DFT results

* rock-salt InN in Fm-3m, cubic: PBE shear modulus (Hill average) 95.15 GPa, Young's modulus (Hill average) 238.6 GPa, elastic constant C11 252.1 GPa, elastic constant C12 115.9 GPa, elastic constant C44 119.1 GPa
* half-Heusler TiNiSn in F-43m, cubic: MACE-MPA-0+D3(BJ) (machine-learned potential) shear modulus (Hill average) 55.12 GPa, Young's modulus (Hill average) 146.5 GPa, elastic constant C11 220.1 GPa, elastic constant C12 104.0 GPa, elastic constant C44 53.28 GPa, Poisson's ratio (Hill average) 0.329; vs measured: shear modulus 67.5 GPa (half-Heusler, isotropic polycrystal, printed as c44, RUS), Young's modulus 171.6 GPa (half-Heusler, polycrystal, hot-pressed, RUS), Poisson's ratio 0.271 (half-Heusler, polycrystal, hot-pressed)
* In₂CS in P3m1, trigonal: MACE-MPA-0 (machine-learned potential) shear modulus (Hill average) 18.24 GPa, Young's modulus (Hill average) 47.74 GPa, elastic constant C11 86.38 GPa, elastic constant C12 34.39 GPa, elastic constant C13 15.23 GPa, elastic constant C33 75.57 GPa
* ordered Hf₀.₈Zr₀.₂C in I4/mmm, tetragonal: PET-OMat-S (machine-learned potential) shear modulus (Hill average) 165.3 GPa, Young's modulus (Hill average) 400.6 GPa, elastic constant C11 447.0 GPa, elastic constant C12 141.6 GPa, elastic constant C13 106.0 GPa, elastic constant C33 482.2 GPa
* PtIr2NiSi4 in Pm: MACE-MPA-0 (machine-learned potential) shear modulus (Hill average) 87.61 GPa, Young's modulus (Hill average) 226.9 GPa, Poisson's ratio (Hill average) 0.295, longitudinal speed of sound in a polycrystal 5.241 km/s, transverse speed of sound in a polycrystal 2.825 km/s, elastic Debye temperature 387.8 K
* SiO2 in Pna21: PBE shear modulus (Hill average) 32.43 GPa, Young's modulus (Hill average) 61.63 GPa, Poisson's ratio (Hill average) -0.050, longitudinal speed of sound in a polycrystal 5.382 km/s, transverse speed of sound in a polycrystal 3.895 km/s; vs measured: SiO2 (P3121): transverse speed of sound 4.09 km/s (295 K, Voigt-Reuss-Hill average of measured elastic constants); SiO2 (amorphous): Poisson's ratio 0.17; SiO2 (amorphous, fused quartz): shear modulus 31 GPa (293 K), longitudinal speed of sound 5.96 km/s (isotropic glass); SiO2 (amorphous, fused silica): Young's modulus 72 GPa (298 K)
* zinc-blende GaAs in F-43m: CHGNet 0.3.0 (machine-learned potential) shear modulus (Hill average) 8.30 GPa, Young's modulus (Hill average) 19.93 GPa, elastic constant C11 21.24 GPa, elastic constant C12 6.04 GPa, elastic constant C44 8.80 GPa, Poisson's ratio (Hill average) 0.201; vs measured: shear modulus 47 GPa (polycrystal, 298 K), Young's modulus 123 GPa, C11 118.1 GPa (zincblende, single crystal, pure), C12 54 GPa (zincblende, 298 K), C44 59.5 GPa (zinc blende, single crystal, 300 K), Poisson's ratio 0.244 (isotropic average of measured elastic constants)
* cubic perovskite CsCdBr₃ in Pm-3m, cubic: MACE-MPA-0 (machine-learned potential) shear modulus (Hill average) 11.96 GPa, Young's modulus (Hill average) 30.67 GPa, elastic constant C11 42.19 GPa, elastic constant C12 14.08 GPa, elastic constant C44 10.74 GPa, Poisson's ratio (Hill average) 0.282; vs measured: CsCdBr3 (hexagonal, P63/mmc): shear modulus 4.5 GPa (G44 = G55 component)